{"compound": "In2NP", "space_group": "Pmc21, #26", "method": "PET-MAD-S 1.6 (machine-learned potential)", "volume [Å³/atom]": 20}
{"compound": "hexagonal CdSe", "method": "Stillinger-Weber (force field)", "volume [Å³/atom]": 28, "experiment": "volume = 28.05 Å³/atom (diffraction)"}